## CsMg4SbBi2 (space group P4/mmm, tetragonal)
HISS results
calculated band gap: 1.53 eV

## MgSnSeTe (space group P63mc, hexagonal)
HSE06 hybrid DFT results
calculated band gap: 1.23 eV

## c-boron nitride, +2% [001] uniaxial strain
r2SCAN+D3(BJ) results
volume: 5.9 Å³/atom
experimental value: unstrained BN (F-43m): volume = 5.91 Å³/atom (diffraction)

## Pt3Ba2 (space group R-3m, rhombohedral)
r2SCAN+SOC results
volume: 28.4 Å³/atom

## AlNiH6 (space group R-3, rhombohedral)
DFT-LDA results
density of states within about 0.2 eV of the Fermi level: 0.135 states/eV per atom

## Ga4InCuS8 (space group P-42m, tetragonal)
DFT (PBEsol) results
remark: doubtful
mean electronic relative permittivity: 7.347
mean lattice thermal conductivity at 300 K: 8.690 W/(m K)
lattice thermal conductivity across the c axis at 300 K: 9.519 W/(m K)
lattice thermal conductivity along the c axis at 300 K: 7.030 W/(m K)
mean lattice thermal conductivity at 300 K with a single isotope of each element: 8.803 W/(m K)
long-wavelength refractive index (mean over directions): 2.711

## RhMn2B2 (space group Cmmm, orthorhombic)
SevenNet-0 (machine-learned potential) results
remark: doubtful: it relaxed to a cell whose proportions differ from the given one's by over 8%
lowest optical phonon at the zone centre (negative if imaginary): 74.24 cm⁻¹

## zirconium monosulfide (space group Cmcm, orthorhombic)
OFR2 results
volume: 17.4 Å³/atom
experimental value: ZrS (P4/nmm): volume = 19.88 Å³/atom (diffraction)

## RhLiSSe (space group R3m, rhombohedral)
N12 results
lowest optical phonon at the zone centre (negative if imaginary): 162.2 cm⁻¹

## YCsS2 (space group P63/mmc, hexagonal)
SevenNet-l3i5 (machine-learned potential) results
lowest optical phonon at the zone centre (negative if imaginary): 39.20 cm⁻¹

## SnCdAg2S4 (space group Pm, monoclinic), +4.5% [100] uniaxial strain
GAM results
remark: doubtful: differences from other cells or methods may come from unequal k-meshes, smearings or other settings
lowest optical phonon at the zone centre (negative if imaginary): 30.43 cm⁻¹

## Zn5SSe4 (space group R3m)
DFT (PBEsol) results
remark: doubtful
static dielectric constant: 10.1